crystal & symmetry & case & method & result & expt. \\
\hline
In2BP3 & I-4m2 & +3% uniaxial strain along [001] & PBEsol & min. optical phonon freq. at Γ (imag. as negative) 50.50 1/cm; lattice thermal conductivity at 300 K, averaged over x, y and z 14.09 W/m·K; phonon thermal conductivity perpendicular to the c-axis at 300 K 15.48 W/m·K; κ$_{l}$,avg (300 K, no isotope scattering) 14.16 W/m·K & - \\
ZrIr2As2 & I4/mmm & - & PBEsol & min. optical phonon freq. at Γ (imag. as negative) -33.76 1/cm & - \\
LaNiBi & F$\bar{4}$3m, #216 & - & HISS+SOC & compression modulus 79 GPa & - \\
AuCu$_{5}$ & P4/mmm, #123 & - & PBEsol & phonon-limited in-plane resistivity ρ$_{ab}$ at 300 K 2.610 μΩ cm; phonon-induced electrical resistivity in the c direction at 300 K 2.475 μΩ cm; EPC constant λ 0.141; conduction-electron mean free path at 300 K 33.30 nm & - \\
BiSbTe & C2/m, #12 & at 1 gigapascals & rev-vdW-DF2 & density of states within about 0.2 eV of the Fermi energy 0.220 states/eV per atom & - \\
TiNb$_{5}$ & Cmmm, #65 & - & PBEsol & compression modulus 168 GPa & - \\
HfTi$_{3}$N$_{4}$ & Pm$\bar{3}$m, #221 & - & SOGGA & atomic volume 9.9 Å3/atom & - \\
MoNiSn & P63/mmc & - & r2SCAN-L & density of states within about 0.2 eV of the Fermi energy 1.219 states/eV per atom & - \\
C & R-3m & +1.2% uniaxial strain along [0001] & SCAN+rVV10 & atomic volume 9.0 Å3/atom & unstrained C (Fd-3m): volume = 5.67 Å³/atom (293 K, diffraction) \\
Rb3NbO4 & Imm2 & - & HSE06 & calculated E$_{g}$ (direct) 4.439 eV & - \\
BeCdSe$_{2}$ & Pmn2$_{1}$, #31 & - & PBEsol & static dielectric constant κ 10.0 & - \\
Li$_{2}$GeSe$_{3}$ & Imm2, #44 & - & B3LYP & calculated bandgap energy 1.82 eV & - \\